- Mo$_{2}$SbSn$_{3}$ in Fmm2: LDA DOS near E$_{F}$ (about ±0.2 eV) 0.500 states/eV per atom
- Al$_{2}$Fe$_{3}$Ga in P4/mmm: HSE06 (remark: doubtful: it relaxed to a cell whose proportions differ from the given one's by over 8%) elastic stiffness constant C$_{44}$ 57.62 GPa, maximum spin magnetic moment on a single atom 2.882 μ_B
- YPbO2Cl in I4mm, on the lattice of LaPbO2Cl: HSE06 calculated minimum direct band gap 4.136 eV
- Al$_{2}$PdPt in P4/mmm, in the Mg$_{2}$PtPd lattice: TM DOS near E$_{F}$ (about ±0.2 eV) 0.417 states/eV per atom, average Fermi velocity 6.661 10⁵ m/s
- 4Hb-S$_{2}$Ta in P6$_{3}$/mmc, under biaxial strain of -1% in the (0001) plane: r2SCAN+D3(BJ) V/N 18.8 Å³/atom; vs observed: unstrained S2Ta (Fmm2): volume = 35.06 Å³/atom (diffraction)
- Ir$_{5}$Pt in Cmmm, under biaxial strain of +2% in the (001) plane, other dimensions fixed: HSE12s calculated bandgap 0.00 eV
- C$_{6}$Ge$_{2}$HfTi$_{3}$ in P3m1: OFR2 (remark: doubtful: it includes the strain energy of another functional's geometry) E$_{form}$ -0.07 eV/atom
- ordered Mg$_{3}$Al$_{0.5}$Ga$_{0.5}$ in P4/mmm: HSE12 DOS near E$_{F}$ (about ±0.2 eV) 0.326 states/eV per atom
- Bi$_{2}$CaO$_{6}$ in P-31m: PBEsol static k value 12.2
- GaZnZr$_{4}$ in I422: HSEsol V/N 19.7 Å³/atom
- SeTe$_{2}$ in P1, under biaxial strain of -0.5% in the (001) plane: optB88-vdW calculated minimum direct band gap 0.612 eV
- Al$_{2}$CuGa$_{3}$O$_{8}$ in R3m: r²SCAN (remark: doubtful: the gap is so narrow that the bands may be crossed or inverted) calculated bandgap 0.09 eV
- CaO$_{6}$Sn$_{2}$Sr in Imm2: r²SCAN calculated minimum direct band gap 2.896 eV
- InAl2BN4 in P-42m: LDA calculated bandgap 2.09 eV
- Cu2InGaS4 in I-4, +5.4% shear strain between [001] and [110]: HISS (remark: without LO-TO splitting) maximum zone-center phonon frequency (no LO-TO splitting) 370 1/cm
- ordered Si$_{0.5}$Sn$_{0.5}$ in Fmmm, under biaxial strain of -0.8% in the (010) plane: PBEsol E$_{strain}$ 1.384 meV per atom, average in-plane normal stress (+ tensile, − compressive) -0.889 GPa
- ordered Mg$_{0.5}$Zn$_{0.5}$Te in Pmc2$_{1}$, under biaxial strain of -2.4% in the (100) plane: r2SCAN+D3(BJ)-ATM calculated minimum direct band gap 2.060 eV
- scheelite-type O$_{4}$VY in I4$_{1}$/a, under biaxial strain of -3% in the (100) plane: r²SCAN lowest optical phonon frequency at Γ (imaginary shown as negative) 152.9 1/cm, relative permittivity ε$_{r}$ (electronic contribution, averaged over directions) 4.713, directionally averaged long-wavelength refractive index 2.171; vs observed: unstrained O4VY (tetragonal, I41/amd): refractive index = 2.1 (single crystal, average index)
- GaSSeTl in C2/m: rVV10 (remark: without LO-TO splitting) maximum zone-center phonon frequency (no LO-TO splitting) 282 1/cm
- Br$_{2}$Cl$_{4}$Rb$_{2}$Ti in I4/mmm, under biaxial strain of +2.4% in the (001) plane, other dimensions fixed: PBEsol (remark: without LO-TO splitting) maximum zone-center phonon frequency (no LO-TO splitting) 327 1/cm
- In$_{2}$S$_{2}$SnTe$_{3}$ in P1: PBEsol B$_{0}$ 17 GPa
- Al$_{4}$CuPtSc$_{2}$ in Amm2: PET-MAD-S 1.6 (machine-learned potential) V/N 16.8 Å³/atom
- CsK3Ag2Sb2 in Pm: r²SCAN m$_{e}$* 0.33 m0
- F$_{6}$Ge$_{4}$S in R3: HSE06+D3(BJ) E$_{form}$ -1.73 eV/atom
- Mn3HgS2Se2 in R3m: PBEsol (remark: not the ground state) total magnetic moment per atom 1.85 μ_B/atom
- Sc3Pd2Ni in P4/mmm: r2SCAN+rVV10 V/N 16.9 Å³/atom
- Nb$_{2}$PtV in P4$_{2}$/mmc: r²SCAN calculated density 11.01 g/cm3, mean NN distance 2.600 Å, unit cell dimension a 5.086 Å, lattice parameter c 5.037 Å, average V-site bond length (14 nearest neighbors) 2.946 Å
- AuCaSb in P6$_{3}$mc: r²SCAN calculated bandgap 0.00 eV
- ordered Pt$_{3}$Si$_{1.5}$Ge$_{0.5}$ in C2/m: PBEsol B$_{0}$ 214 GPa
- B$_{2}$CaO$_{6}$Si in R-3: PBEsol lowest optical phonon frequency at Γ (imaginary shown as negative) 189.8 1/cm, relative permittivity ε$_{r}$ (electronic contribution, averaged over directions) 3.186, directionally averaged long-wavelength refractive index 1.785, double refraction (n$_{e}$ − n$_{o}$) -0.101
- As$_{5}$In$_{7}$Sb$_{2}$ in I-4m2: PBEsol V/N 30.0 Å³/atom
- AgAl$_{2}$CuS$_{2}$Se$_{2}$ in P1: MACE-MPA-0 (machine-learned potential) B$_{0}$ 61 GPa